Simulation summary

Q: What does DFT-LDA give for AgMg2GaO4 in I-42m, no. 121?
A: The volume per atom is 12.2 A^3/atom.

Q: What does DFT (PBEsol) give for TiVB4 in P6/mmm, no. 191?
A: The volume per atom is 8.0 A^3/atom.

Task: estimate the DFT (PBEsol) result for V2Mn3 in I4/mmm, no. 139.
Answer: volume per atom 11.2 A^3/atom

Q: What does TM give for W in Im-3m?
A: The volume per atom is 15.9 A^3/atom.
Experiment gives it a volume of 15.85 Å³/atom (298 K, diffraction).

Q: What does SevenNet-0 (machine-learned potential) give for Ir5Ni in P4/mmm, no. 123 (ε_biax = -1% in the (110) plane)?
A: The volume per atom is 13.9 A^3/atom.

Q: What does DFT (PBEsol) give for Si5C in I-4m2, no. 119?
A: The volume per atom is 16.3 A^3/atom.

Task: estimate the DFT (PBEsol) result for ordered In0.25Ga0.25Al0.5P0.75Sb0.25 in Cm, no. 8.
Answer: volume per atom 23.4 A^3/atom

Q: What does PET-OMAD-S (machine-learned potential) give for Li2HgSiSe4 in I-42m?
A: The volume per atom is 23.5 A^3/atom.

Q: What does rMS-RPBEl give for ordered In0.4Al0.6As in I-4m2, no. 119 (at a pressure of 4 GPa)?
A: The volume per atom is 24.2 A^3/atom.

Task: estimate the MS1 result for Mo8Al3B in P422, no. 89.
Answer: volume per atom 14.5 A^3/atom

Task: estimate the HISS+SOC result for AgIn in Cmcm, no. 63.
Answer: volume per atom 20.9 A^3/atom

Task: estimate the r²SCAN+SOC result for Hf3NbN4 in P-6m2, no. 187.
Answer: volume per atom 11.3 A^3/atom

Q: What does SOGGA give for InGa2Al3As6 in P3m1, no. 156?
A: The volume per atom is 23.4 A^3/atom.

Task: estimate the MACE-MPA-0 (machine-learned potential) result for Y4AgCd in P4/mmm, no. 123.
Answer: volume per atom 28.3 A^3/atom

Q: What does hybrid DFT (HSE06) give for SrZn2GaSi in I4mm (+2.4% uniaxial strain along [100])?
A: The volume per atom is 20.2 A^3/atom.

Q: What does DFT (r2SCAN) give for Al3P2As in I-4m2, no. 119 (at a pressure of 1 GPa)?
A: The volume per atom is 21.0 A^3/atom.

Q: What does optB88-vdW give for BaSrTiTe2Se2 in P21, no. 4?
A: The volume per atom is 34.3 A^3/atom.

Q: What does PET-OMat-S+D3(BJ) (machine-learned potential) give for SrMgCdH6 in P312, no. 149?
A: The volume per atom is 13.2 A^3/atom.

Task: estimate the DFT-LDA result for ordered TaGe0.25Si1.75 in Pmm2, no. 25.
Answer: volume per atom 14.4 A^3/atom

Q: What does PET-OMat-S (machine-learned potential) give for ScAlN2 in C2/m?
A: The volume per atom is 10.1 A^3/atom.

Task: estimate the SevenNet-l3i5 (machine-learned potential) result for KGaSiSeS3 in P1, no. 1.
Answer: volume per atom 28.2 A^3/atom

Q: What does DFT (r2SCAN) give for La2In2O2Se3S in Pmc21, no. 26?
A: The volume per atom is 21.5 A^3/atom.

Q: What does DFT (PBEsol) give for Ag3SO4F in P-43m, no. 215?
A: The volume per atom is 13.6 A^3/atom.

Task: estimate the DFT (PBEsol) result for NaPdO6Br in P312.
Answer: volume per atom 12.4 A^3/atom